Calculated properties

We ran PBE on V3Ti3Al2C4 [P3m1, trigonal] (shear strain of +1.5% between the [0001] and [1-100] directions) and found that its calculated energy band gap is 0.00 eV.
When NbVN2 [P3m1, trigonal] (+2% uniaxial strain parallel to [1-100]) is calculated with PBEsol, the ⟨v_F⟩ is 2.627 10⁵ m/s.
When Ti2Si3C5 [R3m, rhombohedral] (ε_biax = +2.4% in the (0001) plane, all other strains zero) is calculated with PET-OMat-S (machine-learned potential), the strain energy is 17.73 meV per atom and the mean in-plane stress σ_∥ (positive = tensile) is 9.673 GPa.
We ran PET-OMat-S (machine-learned potential) on RuPtRh2Al8 [C2/m, monoclinic] and found that its formation enthalpy is -0.65 eV per atom.
When Ba3ZrSn2O9 [Pmm2, orthorhombic] (at the lattice parameters of Ba3ZrTi2O9) is calculated with PBEsol, the CBM effective mass is 0.29 mₑ.
When orthorhombic CuTe is calculated with r²SCAN+D3(BJ), the formation enthalpy is -0.06 eV per atom. Measurements on it find a formation enthalpy of -23.5 kJ/mol, or -0.122 eV per atom (give or take 0.016, at 298 K, from the electromotive force of cells).
When ReGe2 [C2/m, monoclinic] is calculated with PBEsol, the formation enthalpy is -0.05 eV per atom. Experiment gives ReGe2 (phase not stated) a formation enthalpy of -8.37 kJ/mol (vapor-tension measurements).
When ordered AlSe0.5S0.5 [P3m1, trigonal] (pressurized to 4.5 GPa) is calculated with rev-vdW-DF2, the average volume per atom is 21.2 Å³ per atom.
When IrPt2PdSi4 [Pm, monoclinic] (+1% equibiaxial strain in (001)) is calculated with PBE, the average volume per atom is 15.2 Å³ per atom.
When Ge3Zr2TiO9 [Amm2, orthorhombic] is calculated with PBE0, the calculated smallest direct gap is 4.702 eV.
We ran HSE06@PBE on 6H-ZnS [P6_3mc, hexagonal] (-3% equibiaxial strain in (0001)) and found that its calculated energy band gap is 3.23 eV. As measured, unstrained ZnS (6H, P63mc) has a band gap of 3.84 eV.
We ran r²SCAN on Sn2Si7C [P1, triclinic] (+2.4% equibiaxial strain in (001)) and found that its strain energy is 12.49 meV per atom and its mean in-plane stress σ_∥ (positive = tensile) is 4.078 GPa.
When rock-salt SnTe [Fm-3m] is calculated with r²SCAN, the average volume per atom is 32.4 Å³ per atom. When it is measured, the volume is 31.45 Å³/atom (diffraction).
We ran r²SCAN on Rb3CrBr6 [I4/mmm, tetragonal] (pressurized to 8 GPa) and found that its net magnetization is 0.30 μB per atom.
We ran PBEsol on GeSi2O6 [C222, orthorhombic] and found that its calculated energy band gap is 4.41 eV.
When Li3CuF6 [Pna2_1, orthorhombic] is calculated with LDA+U, the net magnetization is 0.20 μB per atom.
We ran PBEsol on Mg2SnZnO4 [I4mm] and found that its calculated energy band gap is 1.60 eV.
We ran HSE06 on TiSnS4 [P-3m1, trigonal] and found that its calculated energy band gap is 1.07 eV.
When ordered Hf0.5Zr0.5O2 [I-4m2, tetragonal] is calculated with PBE, the theoretical density is 6.428 g/cm^3, the ⟨d_NN⟩ is 2.075 Å, the unit-cell edge length a is 4.018 Å, the cell length c is 10.68 Å and the average nearest-neighbor distance at the 6-coordinate Zr site is 2.110 Å.
When AgLaNb2O7 [I-4m2, tetragonal] (pressurized to 7.5 GPa) is calculated with B3LYP, the calculated energy band gap is 2.16 eV.
When RuNbO4 [Cmmm, orthorhombic] is calculated with AM05, the DOS within ~0.2 eV of E_F is 0.633 states/eV per atom, the spin polarisation of the electronic states near the Fermi level is -39.60 % and the maximum atom-resolved spin moment is 0.504 μB.
We ran PW91 on Heusler CuRh2Sn and found that its DOS within ~0.2 eV of E_F is 0.399 states/eV per atom and its ⟨v_F⟩ is 5.077 10⁵ m/s.
When Ru [I4/mmm, tetragonal] is calculated with PBEsol, the DOS within ~0.4 eV of E_F is 1.992 states/eV per atom.
When ZnSe [P42/mnm] is calculated with WC, the single-crystal elastic constant C11 is 53.50 GPa, the single-crystal elastic constant C12 is 57.39 GPa, the single-crystal elastic constant C13 is 47.42 GPa, the single-crystal elastic constant C33 is 109.2 GPa and the single-crystal elastic constant C44 is 17.75 GPa.
We ran PBE on simple cubic Sb and found that its DOS within ~0.2 eV of E_F is 0.501 states/eV per atom and its ⟨v_F⟩ is 15.67 10⁵ m/s.
When V4Ni3AgO12 [C2/m, monoclinic] is calculated with PBE+U, the unit-cell edge length a is 10.38 Å, the lattice constant b is 7.441 Å, the cell length c is 7.374 Å and the conventional unit cell angle β is 134.3 °.
When GaSb [P4/mmm, tetragonal] (at the lattice parameters of AlSb) is calculated with PBEsol (remark: without LO-TO splitting), the highest-frequency Γ mode without LO–TO splitting is 122 cm-1. As measured, unstrained GaSb (zinc blende, F-43m) has a highest zone-centre phonon of 225.6 cm⁻¹ (Raman scattering).
We ran PBEsol on ordered Hf0.5Ti0.5O2 [I-4m2, tetragonal] (remark: doubtful: it includes the strain energy of another functional's geometry) and found that its formation enthalpy is -3.28 eV per atom. As measured, HfTiO4 (orthorhombic alpha-PbO2 type, disordered, Pbcn) has a formation enthalpy of -2034 kJ/mol (powder, 298 K, oxide-melt solution calorimetry with tabulated oxide enthalpies).
When monoclinic Gd2O3 [C2/m, monoclinic] is calculated with r²SCAN, the net magnetization is 2.80 μB per atom.
When LaEuO3 [P3m1] is calculated with PBEsol0, the net magnetization is 1.20 μB per atom.
When KLaTi2O6 [P4/mmm] (-1.5% biaxial strain in the (100) plane) is calculated with LDA, the cell length c is 7.631 Å, the theoretical density is 5.451 g/cm^3, the ⟨d_NN⟩ is 2.056 Å, the minimum first-shell coordination distance d_min of K is 2.717 Å, the first-shell K bond distance (max.) is 2.838 Å and the ε_zz (z normal to the (100) plane) is 1.000 %.
We ran PBEsol on Ti3PtSi4 [Pm, monoclinic] (ε_biax = +3% in the (001) plane, all other strains zero) and found that its ⟨d_NN⟩ is 2.523 Å, its minimum first-shell coordination distance d_min of Pt is 2.480 Å and its first-shell Pt bond distance (max.) is 2.792 Å.